ordered InSe0.5S0.5 (space group Pm) | PET-OMat-S+D3(BJ) (machine-learned potential) | formation energy: -0.5 eV/atom
AlBNP (space group P-6m2), -1% [11-20] uniaxial strain | PBE+D3(BJ) | lattice constant c: 6.501 Å | density: 2.466 g/cm³ | mean distance to the nearest neighbour: 1.815 Å | shortest distance from N to its first shell of neighbours: 1.816 Å | longest distance from N to its first shell of neighbours: 1.819 Å | mean transverse strain: 0.169 %
SSeW, 2D sheet, keeping the PtSSe lattice | r2SCAN (remark: doubtful) | density of states within about 0.2 eV of the Fermi level: 0.469 states/eV per atom
TaSi5C3Ge3 (space group P3m1) | PBE | density of states within about 0.4 eV of the Fermi level: 0.267 states/eV per atom
BaCuGaP2 (space group I-4m2), +1% [100] uniaxial strain | WC (remark: doubtful) | density of states within about 0.2 eV of the Fermi level: 0.117 states/eV per atom
Zr2CN (space group R-3m) | MACE-MPA-0 (machine-learned potential) | volume: 13 Å³/atom
ordered Cd0.5Hg0.5Se (space group R3m) | r2SCAN | volume: 29 Å³/atom
hexagonal zinc telluride (space group P6_3mc) | CHGNet 0.3.0 (machine-learned potential) | volume: 30 Å³/atom [lab value: volume 27.59 Å³/atom (diffraction)]
InN7Sc6 (space group Immm), at 6 gigapascals | LDA | lattice constant a: 3.136 Å | lattice constant b: 4.424 Å | lattice constant c: 21.87 Å | density: 5.282 g/cm³ | mean distance to the nearest neighbour: 2.188 Å | shortest distance from N to its first shell of neighbours: 2.160 Å
Fe3ZnSi6 (space group R-3m) | PBE | formation energy: -0.2 eV/atom
Ca7FeO12Pt2 (space group R32) | PBE+U | magnetic moment: 0.2 μB/atom
Ge4O12TiZr (space group C2), +2.4% shear deformation between [001] and [010] | PBE (remark: doubtful) | shortest distance from Ge to its first shell of neighbours: 1.761 Å